Calculated properties

## CdMgTe2 in P-4m2
MACE-MPA-0 (machine-learned potential) results
cell volume per atom: 35.7 Å³ per atom

## NbP2Ta in Imm2, +1.6% biaxial strain in the (001) plane, other dimensions held
PBEsol results
strain energy: 12.30 meV per atom
half-trace of the in-plane stress tensor (compression negative): 7.856 GPa

## TaTiN2 in P4/mmm, +2.4% biaxial strain in the (001) plane, other dimensions held
LDA results
mean nearest-neighbour distance: 2.134 Å
shortest bond length from N to its first coordination sphere: 2.134 Å
longest N–neighbour distance in the first coordination sphere: 2.193 Å

## chalcopyrite silver gallium diselenide
PBEsol results
cell volume per atom: 24.3 Å³ per atom
observed: volume 24.42 Å³/atom (diffraction)